{"formula": "monoclinic Sr2GaPbN", "sg": "P21/m", "xc": "HSE06", "calculated energy band gap [eV]": 0.00}
{"formula": "orthorhombic RaErAuTe3", "sg": "Cmcm", "xc": "HSE06", "remark": "4f levels left out", "calculated energy band gap [eV]": 1.22}
{"formula": "Zn4Cr3Sb(P2O7)4", "sg": "P1", "xc": "HSE06", "calculated energy band gap [eV]": 2.40}
{"formula": "monoclinic NaTl(SO4)2", "sg": "C2/m", "xc": "HSE06", "calculated energy band gap [eV]": 3.79}
{"formula": "orthorhombic NaCuZrS3", "sg": "Cmcm", "xc": "HSE06", "calculated energy band gap [eV]": 1.47, "experimental value": "band gap = 1.4 eV (powder, diffuse reflectance)"}
{"formula": "RbAlMo2O8", "sg": "P-3m1", "xc": "r²SCAN+rVV10", "calculated energy band gap [eV]": 4.34}
{"formula": "cubic ordered In0.25Al0.75P", "sg": "P-43m", "xc": "r²SCANh", "calculated energy band gap [eV]": 2.52}
{"formula": "orthorhombic YGaN2", "sg": "Pna21", "xc": "DD-r²SCANH with spin-orbit coupling", "calculated energy band gap [eV]": 4.01}
{"formula": "monoclinic Ni8Rh15TiO32", "sg": "Cm", "xc": "r²SCAN+U", "calculated energy band gap [eV]": 0.27}
{"formula": "monoclinic Li2ZnGeO4 (lithium zinc germanate)", "sg": "Pc", "xc": "HSE06", "calculated energy band gap [eV]": 5.08}
{"formula": "tetragonal ordered CdTe0.8Se0.2", "sg": "I-4", "xc": "HSE06", "calculated energy band gap [eV]": 1.52, "experimental value": "CdTe0.8Se0.2 (alloy, F-43m): band gap = 1.43 eV (photoluminescence)"}
{"formula": "rhombohedral ordered Ga0.5Al0.5Sb", "sg": "R3m", "xc": "QSGW", "calculated energy band gap [eV]": 1.38}